formula  space group  measured  functional  volume in a learned potential, at its own relaxed structure [Å³ per atom]  formation energy in a learned potential, at its own relaxed structures [eV per atom]  energy above rivals in a learned potential, at its own relaxed structures [meV per atom]
iron(III) oxide (Fe₂O₃)  #2  Fe2O3 (R-3c): volume = 10.06 Å³/atom (diffraction), formation enthalpy = -1.708 eV/atom  the learned potential PET-OMATPES, at its own relaxed structure and not DFT's  10.91  -1.487  29
CePt4Be4  P4/nmm  -  the learned potential PET-OMATPES, at its own relaxed structure and not DFT's  13.85  -0.868  42
NiUN2Br2  Pmma  -  the learned potential PET-OMATPES, at its own relaxed structure and not DFT's  19.41  -0.921  229
Fe₂BrF₅  #44  -  the learned potential PET-OMATPES, at its own relaxed structure and not DFT's  14.65  -2.169  81
cesium hafnium arsenide (Cs₃HfAs₂)  #72  -  the learned potential PET-MAD, at its own relaxed structure and not DFT's  41.21  -0.673  64
potassium gold telluride (KAu₂Te₂)  #69  -  the learned potential PET-MAD, at its own relaxed structure and not DFT's  33.57  -0.425  83
calcium palladium boride (Ca₂Pd₄B)  #139  -  the learned potential PET-MAD, at its own relaxed structure and not DFT's  18.98  -0.499  177
Li₃CN₅  #156  -  the learned potential PET-MAD, at its own relaxed structure and not DFT's  11.36  -0.432  103